bismuth iron tantalum oxide BiFeTa2O8 (#8), uniaxial strain ε = -1% along [010] by PBE+U => magnetization M 0.4 μB per atom
beta-silicon nitride, biaxially strained by -2.4% in the (0001) plane, cell otherwise fixed by PBEsol => average nearest-neighbor distance 1.706 Å, shortest bond length from N to its first coordination sphere 1.701 Å, longest N bond length in the first coordination shell 1.719 Å
MoCrO5S (Pm), -1% biaxial strain in the (001) plane by PBE+D3(BJ) => a-axis length 4.249 Å, b-axis lattice constant 6.133 Å, c-axis lattice parameter 5.597 Å, mass per unit volume 3.186 g/cm^3, average nearest-neighbor distance 1.722 Å, shortest bond length from S to its first coordination sphere 1.998 Å
GaSbSe3, two-dimensional structure, in the InSbSe3 lattice by r2SCAN => density of states within about 0.2 eV of the Fermi energy 0.298 states/eV per atom
Al2PbSnO6 (Pmm2) by PBEsol => formation energy per atom -1.6 eV atom⁻¹
ZrSiCSn (Pmm2) by PBEsol (remark: doubtful: it includes the strain energy of another functional's geometry) => formation energy per atom 0.3 eV atom⁻¹
laffittite (AgHgAsS3), biaxially strained by +1% in the (001) plane, cell otherwise fixed by HSE06@PBE => computed bandgap energy 2.0 eV; vs experiment: unstrained AgHgAsS3 (Cc): optical gap = 1.9 eV (at an unstated temperature)
CdSbSnBr (#59) by PBEsol => formation energy per atom -0.3 eV atom⁻¹
WMo3O12, sheet by r2SCAN => a-axis length 3.755 Å, b-axis lattice constant 7.449 Å, average nearest-neighbor distance 1.795 Å, thickness between the outermost atoms 6.378 Å, shortest bond length from O to its first coordination sphere 1.663 Å, longest O bond length in the first coordination shell 1.942 Å
Co3GeSnS2 (#166) by PBEsol => density of states within about 0.2 eV of the Fermi energy 0.598 states/eV per atom, electron spin polarization in an energy window around E_F 10.32 %, maximum local spin moment 0.171 μB
Sn4S3Se, sheet, +1.5% biaxial strain in its plane by RPBE => computed bandgap energy 1.1 eV
ordered Hf0.5Zr0.5O2 (#7), uniaxial strain ε = -1% along [010] by MACE-MPA-0 (machine-learned potential) => mean atomic volume 11 A^3/atom
yttrium scandium aluminum nitride Y3Sc2AlN6 (#156) by PBE (remark: doubtful: the gap is so narrow that the bands may be inverted) => average electron effective mass 0.24 mₑ
L10 CoPt (P4/mmm), at 3 GPa by r2SCAN => density of states within about 0.2 eV of the Fermi energy 0.732 states/eV per atom, average v_F 4.651 10⁵ m/s, electron spin polarization in an energy window around E_F -59.23 %, maximum local spin moment 2.139 μB; vs experiment: CoPt (P4/mmm): ordered moment = 1.7 μB (for Co, on a powder)
fluorite-type PtGa2 by LDA => density of states within about 0.2 eV of the Fermi energy 0.446 states/eV per atom, average v_F 9.342 10⁵ m/s
hafnium vanadium oxide HfVO4 (#115) by PBEsol => mass per unit volume 8.092 g/cm^3, a-axis length 3.456 Å, c-axis lattice parameter 5.040 Å, ⟨d_NN⟩ (V site, 4-fold coordination) 1.958 Å
B1 silicon carbide by PET-MAD-S 1.6 (machine-learned potential) => relative energy vs. the sphalerite-type polymorph 798.8 meV/atom
copper zinc tin oxide CuZnSn4O10 (#38) by MACE-MPA-0 (machine-learned potential) => mean atomic volume 14 A^3/atom
Al2PN (P-4m2) by PBE (remark: doubtful: differences from other cells or methods may come from unequal k-meshes, smearings or other settings) => elastic tensor component C44 86.96 GPa
Sc3AlB2N6 (#8) by PBEsol => average electron effective mass 1.73 mₑ
cubic perovskite calcium titanate by PBE => mean atomic volume 12 A^3/atom; vs experiment: CaTiO3 (Pnma): volume = 11.18 Å³/atom (298 K, diffraction)
β-Ge3N4 (P63/m) by PBE (remark: doubtful: it includes the strain energy of another functional's geometry) => formation energy per atom 0.0 eV atom⁻¹; vs experiment: Ge3N4 (phase not stated): formation enthalpy = -65.3 kJ/mol, or -0.0967 eV/atom (298 K)
Ge2Ga2Te5 (#164), under biaxial strain of +3% in the (0001) plane by rev-vdW-DF2 (remark: doubtful) => density of states within about 0.2 eV of the Fermi energy 0.417 states/eV per atom, energy difference ΔE with respect to the unstrained lattice 9.871 meV/atom
W3PtS5Se3 (P3m1) by rev-vdW-DF2 => mean atomic volume 19 A^3/atom